At the rVV10 level, CO2 (Cmce) shows a volume per atom of 14.0 A^3/atom. Experimentally, CO2 (Pa-3) has a volume of 14.82 Å³/atom (150 K, diffraction).